DFT results

1. chalcopyrite MgSiAs2 in I-42d, -3% biaxial strain in the (001) plane: B3PW91 computed smallest direct gap 2.586 eV, energy relative to the unstrained cell 11.20 meV/atom, mean in-plane stress, positive in tension -2.601 GPa [expt.: unstrained MgSiAs2 (I-42d): band gap 1.83 eV]
2. Rb4AuHCl2 in P2/m: HSE06 computed smallest direct gap 3.454 eV
3. rhombohedral barium titanium oxide: AM05 computed smallest direct gap 2.706 eV [expt.: BaTiO3 (P4mm): smallest direct gap 3.05 eV (298 K, optical absorption)]
4. FH3K2Mg in Immm, at 6 GPa: DD-PBE0 computed smallest direct gap 7.023 eV